{"compound": "Pd₄CuAg", "space_group": "C2/m", "method": "PET-OMAD-S (machine-learned potential)", "remark": "without LO-TO splitting", "highest zone-center phonon frequency [cm⁻¹]": 223}
{"compound": "MgSc₂Rh", "space_group": "P4/mmm", "method": "HSE12s", "lowest optical phonon at the zone centre (negative if imaginary) [cm⁻¹]": 131.6}
{"compound": "Mo₅Ge₃", "space_group": "I4/mcm", "system": "-0.75% uniaxial strain along [001]", "method": "hybrid DFT (HSE06)", "density of states within about 0.4 eV of the Fermi level [states/eV per atom]": 0.489}
{"compound": "Mn₂Ti₃GaS₈", "space_group": "R-3m", "system": "on the lattice of Mn2Cr3GaS8", "method": "DFT (PBEsol)", "theoretical band gap [eV]": 0.00}
{"compound": "GeAs₂Te₄", "space_group": "R-3m", "method": "r2SCAN+rVV10", "volume [Å³ per atom]": 27.8}
{"compound": "MnFe₄Al₃", "space_group": "P4/mmm", "method": "DFT (LDA)", "remark": "doubtful", "orbital moment of the most magnetic element [μB]": 0.020, "Poisson's ratio (Hill average)": 0.257, "longitudinal speed of sound in a polycrystal [km/s]": 7.518, "transverse speed of sound in a polycrystal [km/s]": 4.298, "elastic Debye temperature [K]": 642.5}
{"compound": "InB₃NP₃", "space_group": "Pm", "system": "at 3 GPa", "method": "DFT (r2SCAN)", "reflectance at 589 nm [%]": 32.94, "refractive index at 193 nm": 1.628, "extinction coefficient at 193 nm": 2.099}
{"compound": "C₈H₇BrO₂", "space_group": "P-1", "system": "+2% biaxial strain in the (001) plane", "method": "r2SCAN+D3(BJ)", "longest distance from C to its first shell of neighbours [Å]": 1.465, "strain normal to the (001) plane [%]": -1.710}
{"compound": "CO₂", "space_group": "Pnma", "system": "at 1 GPa", "method": "HSE06+D3", "volume [Å³ per atom]": 13.8, "expt.": "CO2 (Pa-3) at ambient pressure: volume 14.82 Å³/atom (150 K, diffraction)"}
{"compound": "Cu2HgSiTe4", "space_group": "Pmn21", "method": "B1WC", "theoretical smallest direct gap [eV]": 0.967}
{"compound": "V3Mn4Si", "space_group": "R-3m", "method": "MS-PBEl", "remark": "doubtful", "density of states within about 0.2 eV of the Fermi level [states/eV per atom]": 0.408, "spin polarisation near the Fermi level [%]": -92.89, "largest spin moment on one atom [μB]": 0.947}
{"compound": "BaMgZn₂", "space_group": "R3m", "system": "+2% uniaxial strain along [0001]", "method": "PET-OMat-S (machine-learned potential)", "volume [Å³ per atom]": 28.5}
{"compound": "PtRhNiAl₃", "space_group": "Cmmm", "method": "DFT (r2SCAN)", "density of states within about 0.4 eV of the Fermi level [states/eV per atom]": 0.384, "energy relative to the I4/mmm order [meV/atom]": 5.601}
{"compound": "CuAuNiSn₂", "space_group": "P3m1", "method": "TM", "volume [Å³ per atom]": 17.2}
{"compound": "AgAl₄", "space_group": "R-3m", "system": "-3.6% uniaxial strain along [1-100]", "method": "DFT (LDA)", "density of states within about 0.2 eV of the Fermi level [states/eV per atom]": 0.311}
{"compound": "Ti₃RuZn₂", "space_group": "P4/mmm", "system": "+2% uniaxial strain along [001]", "method": "WC", "density of states within about 0.2 eV of the Fermi level [states/eV per atom]": 0.485}